An ultrathin sheet of WSTe [R3m] (1 layer) was studied in r2SCAN+D3(BJ), where its cleavage energy equals 0.53 J/m2. Within HSE06@PBE, a sheet of monoclinic GaTe [C2/m] (1 layer) is found to have an electron affinity of 3.26 eV. Within r2SCAN meta-GGA, BaSnGe₂ [Cmcm] is found to have a density of states within about 0.4 eV of the Fermi level of 0.320 states/eV per atom. Within DFT (PBE), HfZrSn₂O₈ [I-4] (remark: doubtful) is found to have a mean distance to the nearest neighbour of 2.028 Å. Within DFT (PBEsol), the (11-20) surface of AuCuSn2 [P-3m1] (8.5 Å film) is found to have a work function of 4.58 eV. Within DFT-LDA, the (110) 3C-SiC surface [F-43m] (9.2 Å film, hydrogen-capped) is found to have a surface energy relative to the bulk and H2 molecules of -0.175 J/m². Within optB88-vdW, the (100) surface of Ti5C2N3 [C2/m] (6.7 Å film) (remark: doubtful: it includes the strain energy of another functional's geometry) is found to have a surface energy of 2.20 J/m2. MoCo2B4 [Immm] was studied in DFT (PBE), where its lattice constant a equals 3.024 Å, its lattice constant b equals 3.068 Å, its lattice constant c equals 12.45 Å, its density equals 7.394 g/cm³, its mean distance to the nearest neighbour equals 1.938 Å and its shortest distance between two atoms equals 1.789 Å. Experimentally, it has a = 3.013, b = 3.072, c = 12.524 Å (single crystal, 293 K, single-crystal X-ray diffraction, on the paper's own axes).